{"compound": "ScAuGe", "space_group": "F4̄3m", "system": "-0.8% [111] uniaxial strain", "method": "PET-OMAD-S (machine-learned potential)", "volume [Å³/atom]": 20, "experiment": "unstrained ScAuGe (P63mc): volume 18.34 Å³/atom (diffraction)"}
{"compound": "Ti₅Cu", "space_group": "Cmmm", "method": "PBEsol", "longitudinal speed of sound in a polycrystal [km/s]": 5.498, "transverse speed of sound in a polycrystal [km/s]": 2.377, "elastic Debye temperature [K]": 319.9}